| compound | space group | case | observed | method | V/N [A^3/atom] |
|---|---|---|---|---|---|
| Mg3PbS4 | R3m | under 4.5 GPa pressure | - | DFT (PBEsol) | 23.2 |
| half-Heusler zirconium nickel tin | F-43m | (001)-plane biaxial strain: +2% | unstrained ZrNiSn (F-43m): volume = 19.04 Å³/atom (diffraction) | PET-MAD-S 1.6 (machine-learned potential) | 19.6 |
| O6PbSrZr2 | P4/mmm | - | - | DFT (PBE) | 14.6 |
| In4Sb3As | P-43m | - | - | DFT-LDA | 31.7 |
| cubic STO | - | (110)-plane biaxial strain: +0.8% | unstrained SrTiO3 (Pm-3m): volume = 11.91 Å³/atom (diffraction) | DFT (PBEsol) | 12.0 |
| Mg2CdZnO4 | P3m1 | P3m1 order with 20% unlike pairs | - | DFT (PBE) | 13.4 |
| Au3Cd | Fm-3m | - | Au3Cd (P4/mmm): volume = 17.46 Å³/atom (diffraction) | PET-OMAD-S (machine-learned potential) | 17.5 |
| HfO9Sr3Zr2 | Cmmm | - | - | SevenNet-0 (machine-learned potential) | 14.6 |